Computed values

HSE06 run on Cd₂SnSe₄ (cadmium tin selenide) [I4̄2m, #121] finished: calculated largest E_g near the Fermi energy = 2.028 eV, calculated occupied-unoccupied gap = 2.028 eV
HSE06 run on rhombohedral lanthanum gallate finished: calculated largest E_g near the Fermi energy = 5.471 eV, calculated occupied-unoccupied gap = 5.471 eV [experiment: LaGaO3 (Pnma): band gap = 4.4 eV]
PBE0 run on Cu3N [Pm-3m], Cr substituting for Cu, 1 in 24 finished: calculated largest E_g near the Fermi energy = 1.161 eV, calculated occupied-unoccupied gap = 1.161 eV, net magnetic moment of the simulation cell (spin only) = 5 Bohr magnetons, maximum local spin moment = 3.479 Bohr magnetons [experiment: undoped Cu3N (Pm-3m): band gap = 1.75 eV]
HSE06 run on Pt₃TeS₄Se, iodine replacing sulfur (I(S)) (site 1 of 2) in a sheet, sublattice concentration 1/16 finished: calculated largest E_g near the Fermi energy = 1.747 eV, calculated occupied-unoccupied gap = 0.000 eV
mBJ run on NiAs-type magnesium telluride [P6₃/mmc, #194], germanium replacing tellurium (Ge(Te)), sublattice concentration 1/24 finished: calculated largest E_g near the Fermi energy = 0.678 eV, calculated occupied-unoccupied gap = 0.678 eV [experiment: undoped MgTe (F-43m): band gap = 3.5 eV (quoted in the Experimental column of Table 1)]
r2SCAN+rVV10 run on LiCa4B3N6 [Im-3m], Ge substituting for B, 1 in 6 finished: calculated largest E_g near the Fermi energy = 0.804 eV, calculated occupied-unoccupied gap = 0.804 eV
DD-RSH-CAM run on SrCaPI [R3m, #160] finished: calculated largest E_g near the Fermi energy = 2.786 eV, calculated occupied-unoccupied gap = 2.786 eV
PBEsol run on orthorhombic CaZrO3 [Pnma], Si substituting for O (3-fold site), 1 in 24 finished: calculated largest E_g near the Fermi energy = 1.835 eV, calculated occupied-unoccupied gap = 0.246 eV
MS1 run on SrUSe₂O₈ [P1̄, #2], sulfur replacing oxygen (S(O)) (site 5 of 8), sublattice concentration 1/16 finished: calculated largest E_g near the Fermi energy = 2.103 eV, calculated occupied-unoccupied gap = 2.103 eV
HSE06 run on CaAu2O4 [I41/a], Se substituting for O, 1 in 16 finished: calculated largest E_g near the Fermi energy = 2.756 eV, calculated occupied-unoccupied gap = 2.756 eV
HSE06+D3(BJ) run on Ga₃AlTeSe₃ [P3m1, #156], antimony replacing tellurium (Sb(Te)) (next to 3 Al), sublattice concentration 1/6 (remark: doubtful) finished: calculated largest E_g near the Fermi energy = 0.849 eV
DD-PBE0 run on Fe₃Al₂Si₃ (iron aluminum silicide) [P1̄, #2], antimony replacing silicon (Sb(Si)) (6-fold site), sublattice concentration 1/12 finished: calculated largest E_g near the Fermi energy = 0.208 eV, calculated occupied-unoccupied gap = 0.208 eV, net magnetic moment of the simulation cell (spin only) = 1 Bohr magnetons, maximum local spin moment = 0.570 Bohr magnetons [experiment: undoped Fe3Al2Si3 (P-1): band gap = 0.18 eV (polycrystal, Arrhenius plot of resistivity)]
HSE06 run on wadsleyite (magnesium orthosilicate) [Imma, #74], indium replacing magnesium (In(Mg)) (site 1 of 3), sublattice concentration 1/8 finished: calculated largest E_g near the Fermi energy = 4.684 eV, calculated occupied-unoccupied gap = 0.000 eV [experiment: undoped Mg2SiO4 (forsterite, Pnma): band gap = 8.4 eV (single crystal)]
HSE06 run on BaS (barium sulfide) [R3̄m, #166], neutral sulfur self-interstitial (Sᵢ), 32-atom supercell at +0.8% (111) epitaxial strain finished: calculated largest E_g near the Fermi energy = 2.838 eV, calculated occupied-unoccupied gap = 2.838 eV [experiment: undoped BaS (rock salt, Fm-3m): band gap = 3.8 eV]
HSE06 run on InGa₂P₃ (indium gallium phosphide) [P3m1, #156] finished: calculated largest E_g near the Fermi energy = 1.787 eV, calculated occupied-unoccupied gap = 1.787 eV
MS2 run on Ga₅AlP₄As₂ [Cm, #8], neutral phosphorus self-interstitial (Pᵢ), 36-atom supercell finished: calculated largest E_g near the Fermi energy = 0.942 eV, calculated occupied-unoccupied gap = 0.000 eV
HISS run on Sr₂ZnO₃ (strontium zinc oxide) [Pnma, #62], sulfur replacing oxygen (S(O)) (site 1 of 3), sublattice concentration 1/24 finished: calculated largest E_g near the Fermi energy = 5.022 eV, calculated occupied-unoccupied gap = 5.022 eV
PBE0 run on SiO₂ (silica) [Pnnm, #58], germanium replacing silicon (Ge(Si)), sublattice concentration 1/16 finished: calculated largest E_g near the Fermi energy = 7.969 eV, calculated occupied-unoccupied gap = 7.969 eV [experiment: undoped SiO2 (amorphous, fused silica): band gap = 8.7 eV]
r2SCAN0 run on MgZn6Se5Te2 [R3m], neutral Se vacancy (site 3 of 5), 42-atom cell finished: calculated largest E_g near the Fermi energy = 2.111 eV, calculated occupied-unoccupied gap = 2.111 eV
HSE06 run on Pb4Sn2Se3Te3 [P1] finished: calculated largest E_g near the Fermi energy = 0.646 eV, calculated occupied-unoccupied gap = 0.646 eV
mBEEF run on CuRhSiS₄ [Imma, #74], iridium replacing rhodium (Ir(Rh)), sublattice concentration 1/4 finished: calculated largest E_g near the Fermi energy = 1.296 eV, calculated occupied-unoccupied gap = 1.296 eV
DD-r2SCANH run on Rb₂PdF₃Br [Amm2, #38], neutral palladium vacancy (V(Pd)), 28-atom supercell (remark: doubtful) finished: calculated largest E_g near the Fermi energy = 2.383 eV
PBEsol run on CsPO₃ (cesium metaphosphate) [Pnma, #62] finished: calculated largest E_g near the Fermi energy = 4.928 eV, calculated occupied-unoccupied gap = 4.928 eV
LDA run on W₂Mo₂STe₇ [P1, #1] finished: calculated largest E_g near the Fermi energy = 0.526 eV, calculated occupied-unoccupied gap = 0.526 eV